According to r²SCAN, HfNbFe4 (space group F-43m) has a net magnetic moment of 1.26 μB per atom.

According to r2SCAN+rVV10, La2Te (space group Pnma) (wavelength: 633, thickness: 10) has a redness a* less yellowness b* of -32.3.

At the perturbation theory (r2SCAN) level, Sc2SeS2 (space group Immm) shows an electronic permittivity, as AMSET was given it of 7.6.

At the r2SCAN+U level, GaCrSbO6 (space group P42nm) (remark: the magnetic order is undecided) shows a net magnetic moment of 0.00 μB per atom.

At the r²SCAN level, TaSb2 (space group C2/m) shows a net magnetic moment of 0.00 μB per atom.

At the r²SCAN level, Pb3Sb8 (space group R-3m) (wavelength: 633, thickness: 10) shows a yellowness b* of 1, a chroma C* of 1, a share of sunlight that a flat surface absorbs of 20 %, a transmittance of daylight through a film 10 nm thick of 11 %, a width of the hyperbolic range of photon energy of 0.00 eV and a contrast of the reflectance between polarisations at 633 nm of 3 points.

At the r²SCAN level, cubic Laves phase ZrV2 shows a calculated band gap of 0.00 eV. In the lab, it shows a band gap of 0 eV (a metal, no gap).

According to r²SCAN, Zr3Cu4Si2(11-21) (space group P-62m) has a surface energy of 1.95 J/m².

According to Boltzmann equation in r2SCAN+rVV10, Cd4TeS3 (space group R3m) has a share of the lattice thermal conductivity that is tunnelling between modes at 300 K by the Boltzmann equation in r2SCAN of 2.68 %, a ratio of the best direction's lattice thermal conductivity to the worst's at 300 K by the Boltzmann equation in r2SCAN of 1.58, a lattice thermal conductivity in its worst direction at 300 K by the Boltzmann equation in r2SCAN of 2.70 W/(m K), a mean width of the phonons, as a share of their frequency, at 300 K by the Boltzmann equation in r2SCAN of 1.80 % and a mean lattice thermal conductivity at 300 K by the Boltzmann equation in r2SCAN of 3.74 W/(m K).

According to r2SCAN+rVV10, Cd4ZnTe5 (space group I-4) has a volume of 33.2 Å³ per atom.

At the r2SCANh level, perovskite KTaO3 shows a calculated band gap of 3.43 eV. Experiment gives KTaO3 (Pm-3m) a band gap of 3.55 eV (295 K, spectroscopic ellipsometry).

At the PBEsol, with HSE06's band energies level, 3R-ZrCl2 (space group R3m) (remark: not converged) shows a momentum relaxation time of holes of 240 fs, a hole mobility along c, where the crystal is tetragonal, trigonal or hexagonal of 4 cm²/(V s), a hole mobility from full matrix elements, along the best axis of 1000 cm²/(V s), a weighted hole mobility, the mobility times the density-of-states mass to the power 3/2 of 2300 cm²/(V s), a hole mobility in the basal plane, where the crystal is tetragonal, trigonal or hexagonal of 1000 cm²/(V s) and an electron mobility along c, where the crystal is tetragonal, trigonal or hexagonal of 84 cm²/(V s).

According to r²SCAN, Pr2Ni3Ge5 (space group Ibam) has a resistivity at 300 K of 30.9 μΩ cm.

At the r²SCAN level, Cu2MgSiTe4 (space group I-42m) shows an electronic permittivity by r2SCAN of 9.26.

According to r²SCAN, ScNiIn (space group Pmma) has a volume of 17.8 Å³ per atom.

At the r²SCAN level, MnFe5 (space group Cmmm) shows a shear modulus of 70 GPa and a Young's modulus of 182 GPa.

According to Boltzmann equation in r2SCAN, with Zn's mass set to 24.3, Mg2ZnO3 (space group P-3m1) (temperature: 300, mass of: Zn, mass: 24.3) has a mean lattice thermal conductivity at 300 K by the Boltzmann equation in r2SCAN, with one element's mass changed of 23.74 W/(m K), a lattice thermal conductivity in its best direction at 300 K by the Boltzmann equation in r2SCAN, with one element's mass changed of 25.33 W/(m K), a lattice thermal conductivity in its worst direction at 300 K by the Boltzmann equation in r2SCAN, with one element's mass changed of 20.57 W/(m K), a ratio of the best direction's lattice thermal conductivity to the worst's at 300 K by the Boltzmann equation in r2SCAN, with one element's mass changed of 1.23, a mean lattice thermal conductivity with one isotope of each element at 300 K by the Boltzmann equation in r2SCAN, with one element's mass changed of 25.10 W/(m K) and a mean width of the phonons, as a share of their frequency, at 300 K by the Boltzmann equation in r2SCAN, with one element's mass changed of 1.33 %.

At the r2SCAN, with independent particles level, NbW2Mo8 (space group C2/m) shows a film's extinction coefficient k at 193 nm of 3.30, a film's refractive index n at 193 nm of 1.04 and a thickness for an optical density of 3 at 193 nm of 33 nm.

At the Boltzmann equation in the hybrid HSE06 level, TlCuF6 (space group R-3) (temperature: 300) (remark: without scattering by spins) shows a mean lattice thermal conductivity at 300 K by the Boltzmann equation in HSE06 of 4.25 W/(m K), a lattice thermal conductivity in HSE06 at 300 K in the worst direction of 3.69 W/(m K) and a ratio of the lattice thermal conductivity in HSE06 at 300 K in the best direction to that in the worst of 1.46.

According to HSE06 with spin-orbit coupling where it matters, over all directions, Tb2SnS5 (space group Pbam) (remark: without spin-orbit coupling) has a mean electron effective mass of 0.26 electron masses.

At the PBE0 level, BaSb2O6 (space group P-31m) shows a calculated least direct gap of 5.76 eV, a calculated band gap with spin-orbit coupling of 5.68 eV, a density of 5.58 g/cm³ and an energy above competing phases of -179 meV/atom.

According to r²SCAN, CdZnTe2 (space group I-42d) has an electronic permittivity by r2SCAN of 7.74.

At the r²SCAN level, Cd3Ga2Ge3O12 (space group Ia-3d) shows a bulk modulus of 155 GPa.

According to r²SCAN, TmRhGe (space group Pnma) has a shear modulus of 63 GPa and a Young's modulus of 164 GPa.